Cd2Zn2S3Te (11-20) surface (No. 156), 4.0 Å slab
functional: PBEsol+D3
computed smallest direct gap: 2.822 eV

gallium telluride (GaTe) (No. 160), freestanding sheet, 2L
functional: HSE06@PBE
computed smallest direct gap: 1.819 eV
observed: GaTe (P63/mmc): smallest direct gap = 1.45 eV (film, optical transmission)

ordered W0.5Mo0.5S2 (No. 12)
functional: HSE06@PBE
computed smallest direct gap: 2.077 eV
observed: W0.5Mo0.5S2 (alloy, P63/mmc): smallest direct gap = 1.86 eV (300 K, A exciton transition energy, exciton binding not added)

CsNa2BO3 (100) surface (No. 59), 5.9 Å slab
functional: HSE06@PBE
computed smallest direct gap: 3.321 eV

magnesium orthostannate (Mg2SnO4) (No. 55), (010) slab, 14.7 Å slab
functional: PBE0@PBE
computed smallest direct gap: 5.531 eV

aluminum monoselenide (AlSe) (No. 12), freestanding sheet, layer count 1
functional: r2SCAN
computed smallest direct gap: 3.037 eV

ordered Hg0.5Zn0.5Se (11-20) surface (No. 156), 8.3 Å slab
functional: PW91
computed smallest direct gap: 1.290 eV

wurtzite zinc telluride (11-20) surface (No. 186), 10.7 Å slab
functional: HSE06@PBE
computed smallest direct gap: 2.817 eV
observed: ZnTe (P63mc): optical gap = 3.13 eV (nanostructure, 1.5 nm, (11-20) face, UV-Vis absorption)